DFT results

Within PBEsol, Pb3SnRu2 in Fmm2 is found to have a V/N of 21 Å³ per atom.
Within PET-OMat-S (machine-learned potential), ZnAg5Mg4 in P4/mmm is found to have a V/N of 18 Å³ per atom.
Within LDA, Sr3Al3SiGeNbO14 in P3 is found to have a V/N of 12 Å³ per atom.
Within PET-OMat-S (machine-learned potential), C40 tantalum disilicide is found to have a V/N of 15 Å³ per atom. In experiments on it, the volume is 14.47 Å³/atom (diffraction).